DFT results

| Compound | Symmetry | Theory | Volume per atom [Å3/atom] | measured |
|---|---|---|---|---|
| CaHPO4 | P1, triclinic | DFT-r2SCAN | 11 | volume = 11.05 Å³/atom (diffraction) |
| YVO2(SeO3)2 | Aem2 | DFT-r2SCAN | 13 | volume = 12.89 Å³/atom (298 K, diffraction) |
| O3-type NaCrS2 | R-3m, rhombohedral | DFT-r2SCAN | 18 | volume = 17.67 Å³/atom (4 K, diffraction) |
| melanothallite (Cu2OCl2) | - | DFT-r2SCAN | 18 | volume = 17.32 Å³/atom (293 K, diffraction) |
| GaGeTe | R-3m, rhombohedral | r²SCAN+rVV10 | 28 | - |
| BaLaAuTe3 | Cmcm | r²SCAN+rVV10 | 34 | - |
| Ba2CdUO6 | Fm-3m, cubic | DFT-r2SCAN | 16 | - |
| CaGeO3 | C2/c | DFT-r2SCAN | 13 | CaGeO3 (Pnma): volume = 10.32 Å³/atom (diffraction) |
| LiMg2RuH7 | P63/mmc | DFT-r2SCAN | 9 | volume = 9.28 Å³/atom (diffraction) |
| double perovskite Ca2MnReO6 | P21/c | r²SCAN+U | 12 | - |
| AgNiPd2O6 | C2/m, monoclinic | r²SCAN+U | 13 | - |
| Mg4SiS6 | Cc, monoclinic | DFT-r2SCAN | 22 | - |
| CoF2 | Pa-3, cubic | r²SCAN+U | 11 | CoF2 (P42/mnm): volume = 11.68 Å³/atom (293 K, diffraction) |
| LaCoSeO6 | P312, trigonal | r²SCAN+U | 12 | - |
| KAg2FeV2O8 | P-3 | r²SCAN+U | 14 | - |
| Ag2SnTeSe2 | Cmc21, orthorhombic | r²SCAN+rVV10 | 29 | - |
| II-Ni4Nb2O9 | - | r²SCAN+U | 11 | volume = 10.57 Å³/atom (diffraction) |
| Ga2(SeO3)3 | P63/m, hexagonal | DFT-r2SCAN | 18 | - |
| ordered Ga1.5Al0.5O3 | R-3, rhombohedral | DFT-r2SCAN | 9 | - |
| orthorhombic perovskite YInO3 | - | DFT-r2SCAN | 13 | YInO3 (P63cm): volume = 13.86 Å³/atom (diffraction) |
| Mn(SO4)2 | C2/m, monoclinic | r²SCAN+U+rVV10 | 12 | - |
| maxwellite-type NaFe(SO4)F | - | r²SCAN+U | 12 | - |
| Pb3Zr2TiO9 | P3m1, trigonal | DFT-r2SCAN | 14 | - |
| YMn2Ge2 | I4/mmm | DFT-r2SCAN | 18 | - |
| MgSiO3 | Pbcn, orthorhombic | DFT-r2SCAN | 11 | volume = 11.19 Å³/atom (diffraction) |
| TlCuAsO4 | C2/c, monoclinic | DFT-r2SCAN | 16 | - |
| KReF8 | P4/nmm | DFT-r2SCAN | 13 | - |
| Nb(S2)(P2S6) | Cmce | r²SCAN+rVV10 | 26 | volume = 25.61 Å³/atom (diffraction) |
| shandite-type Rh3Pb2Se2 | - | DFT-r2SCAN | 20 | - |
| PuOCl | P4/nmm, tetragonal | DFT-r2SCAN | 18 | volume = 18.22 Å³/atom (diffraction) |
| Ba(O2)3 | C2/c | DFT-r2SCAN | 18 | - |
| CdI2-type MnI2 | - | r²SCAN+U+rVV10 | 34 | - |